Task: estimate the DFT (PBE) result for RhIrO4 in Cmmm (+2% biaxial strain in the (100) plane).
Answer: electronic DOS in a window of about ±0.2 eV centered on the Fermi energy 0.558 states/eV per atom, E<sub>strained</sub> − E<sub>unstrained</sub> 14.95 meV per atom and mean in-plane stress (negative in compression) 10.83 GPa

Task: estimate the DFT-LDA result for MoCo<sub>2</sub> in Fd-3m, #227 (+1.5% uniaxial strain parallel to [001]).
Answer: electronic DOS in a window of about ±0.2 eV centered on the Fermi energy 1.816 states/eV per atom and largest local magnetic moment (spin contribution) 0.000 μB

Q: What does DFT (PBE) give for B2 NbRu in Pm-3m?
A: The electronic DOS in a window of about ±0.2 eV centered on the Fermi energy is 1.635 states/eV per atom and the mean Fermi velocity ⟨v<sub>F</sub>⟩ is 3.256 10⁵ m/s.

Task: estimate the PBE+D2 result for a free-standing 2D crystal of indium(II) sulfide (remark: doubtful).
Answer: harmonic average of the effective mass of holes over crystal directions 3.918 mₑ

Task: estimate the PET-MAD-S 1.6 (machine-learned potential) result for NbWMoSi<sub>6</sub> in Fmm2, #42.
Answer: minimum optical phonon frequency ω<sub>min</sub> at the Γ point (imaginary modes negative) 152.0 cm^-1

Q: What does PBE+U give for KCoV<sub>2</sub>O<sub>7</sub> in P2/c, #13?
A: The a-axis length is 8.466 Å, the b-axis length is 4.764 Å, the cell parameter along the c axis is 6.861 Å and the β (conventional cell) is 101.3 deg.

Task: estimate the r2SCAN meta-GGA result for a free-standing 2D crystal of gallium(II) telluride (in the GaSe lattice).
Answer: electron affinity 3.47 eV

Q: What does DFT (PBE) give for Pt<sub>2</sub>Ni<sub>2</sub>GeSi<sub>3</sub> in Pm, #6?
A: The a-axis length is 5.449 Å, the b-axis length is 3.508 Å, the cell parameter along the c axis is 5.935 Å, the ρ<sub>calc</sub> is 9.727 g/cc, the mean nearest-neighbor separation is 2.350 Å and the β (conventional cell) is 90.37 deg.

Q: What does DFT (PBEsol) give for YInN<sub>2</sub> in P4/mmm, #123 ((001) in-plane biaxial strain of +1%)?
A: The computed band-gap energy is 0.00 eV.

Task: estimate the WC result for cubic potassium niobium oxide.
Answer: formation enthalpy -2.77 eV per atom
Measurements on KNbO3 (orthorhombic perovskite, Amm2) find a formation enthalpy of -1336 kJ/mol (powder, 298 K, oxide melt solution calorimetry with thermochemical cycle).

Q: What does CHGNet 0.3.0+D3(BJ) (machine-learned potential) give for HfSnSi<sub>2</sub>O<sub>8</sub> in Pm, #6 ((001) in-plane biaxial strain of +2%)?
A: The E<sub>strained</sub> − E<sub>unstrained</sub> is 6.625 meV per atom and the mean in-plane stress (negative in compression) is 5.563 GPa.

Task: estimate the DFT-LDA result for In<sub>3</sub>GaSe<sub>3</sub>S in P3m1, #156 (+1% (0001) biaxial strain, out-of-plane dimension fixed) (remark: doubtful: the gap is so narrow that the bands may be crossed or inverted).
Answer: computed direct gap E<sub>g</sub>,dir 0.055 eV